DFT (r2SCAN) predicts that AuAl (#11) (+1% strain applied along the [001] axis) has a cell length a of 6.363 Å, a b of 3.316 Å, a c-axis lattice parameter of 6.504 Å, a density ρ of 10.86 g/cm³, a mean nearest-neighbour distance of 2.601 Å and a shortest bond length from Au to its first coordination sphere of 2.590 Å. When unstrained AuAl (monoclinic B31, P21/m) is measured, the density is 10.7 g/cm³.
DFT (r2SCAN) predicts that Cu2SnO2Te (#44) has a mean density of states in a window of roughly ±0.2 eV centred on EF of 0.464 states/eV per atom.
hybrid DFT (HSE06) gives MgTa2S4 (Pnnm) a density ρ of 6.904 g/cm³, a mean nearest-neighbour distance of 2.467 Å, a cell length a of 5.729 Å, a b of 12.93 Å, a c-axis lattice parameter of 3.340 Å and a mean bond length between the Ta site and its 6 nearest neighbours of 2.478 Å.
r2SCAN+D3(BJ) predicts that carbon disulphide (#136) (under biaxial strain of +2.25% in the (001) plane, other dimensions fixed) (remark: doubtful) has a directional harmonic mean hole mass ⟨1/mh*⟩⁻¹ of 1.104 m0.
DFT (LDA) predicts that PbSn2Mg2Te5 (#107) has an average volume per atom of 29 Å³/atom.
r2SCAN+D3(BJ) predicts that CaPt2ZnGe (#129) has a formation energy from the elements of -0.8 eV per atom.
DFT-PBEsol gives Zr2N2Te (#164) (-0.75% strain applied along the [11-20] axis) an average volume per atom of 16 Å³/atom.
N12-SX predicts that boron iodide (#176) (at 6 GPa) has a calculated lowest direct bandgap of 2.824 eV.
DFT-PBEsol predicts that Co2PtAl4 (#44) has a θD^el of 403.8 K.
MACE-MPA-0 (machine-learned potential) predicts that Ti7Mo6 (#166) (+1.5% (0001) biaxial strain) has an average volume per atom of 17 Å³/atom.
DFT-PBEsol gives Sc3Mn2PtGe3 (Amm2) (spins alternating (010) planes) a net magnetization of 0.0 Bohr magnetons per atom.
SevenNet-l3i5 (machine-learned potential) predicts that MgLu2HfO6 (R3) has an elastic modulus C44 of 70.26 GPa, a VRH Poisson's ratio of 0.290, a longitudinal wave velocity of the polycrystalline aggregate of 5.273 km s⁻¹, a polycrystalline transverse sound velocity of 2.869 km s⁻¹ and a θD^el of 409.4 K.
DFT (LDA) predicts that manganese monogermanide (#191) (ferromagnetic configuration) has a net magnetization of 0.9 Bohr magnetons per atom. Experimentally, MnGe (B20, P213) has a saturation moment per atom of 0.95 μB (in a saturating field, 5 K, approximate; field-induced technical saturation above about 13 T, helimagnet, magnetization curves).
SOGGA gives lanthanum orthoferrite (#167) (spin-parallel state) a mean density of states in a window of roughly ±0.4 eV centred on EF of 0.537 states/eV per atom, a spin polarization around the Fermi energy of -62.66 % and a highest spin moment of any atom of 2.591 Bohr magnetons. Measurements on LaFeO3 (Pnma) find an ordered moment of 4.65 μB (for Fe, 43 K, neutron powder diffraction).
DFT-PBEsol gives Heusler MnNi2Sb (remark: without LO-TO splitting) a highest-frequency Γ mode without LO–TO splitting of 204 cm⁻¹.
DFT-PBEsol gives CdNi2 (Pnma) an average volume per atom of 13 Å³/atom.
hybrid DFT (HSE06) predicts that InBiSi2O7 (#5) has a formation energy from the elements of -2.3 eV per atom.
PBEsol0 predicts that krypton (#225) (at 4 GPa) has a calculated E_gap of 9.5 eV. Measurements on Kr (solid) at ambient pressure find a band gap of 11.6 eV (between occupied and unoccupied single-particle bands).
hybrid DFT (HSE06) gives AmOCl (P4/nmm) (+2.25% uniaxial strain along [110]) a highest spin moment of any atom of 5.436 Bohr magnetons.
PET-OMat-S (machine-learned potential) gives Hf2Ir2Co2InGa (#82) an average volume per atom of 16 Å³/atom.
DFT-PBEsol predicts that Co8NiIr (#156) has a net magnetization of 1.4 Bohr magnetons per atom.
r2SCAN+D3(BJ)-ATM predicts that Zr2Pt2GaBi (#122) (remark: doubtful) has a mean electronic dielectric constant ε∞ of 17.56 and a directionally averaged long-wavelength refractive index of 4.191.
WC predicts that Ti3WCu2 (#123) has a formation energy from the elements of -0.1 eV per atom.
DFT-PBEsol gives TiMoMn4 (F-43m) a mean density of states in a window of roughly ±0.2 eV centred on EF of 1.595 states/eV per atom.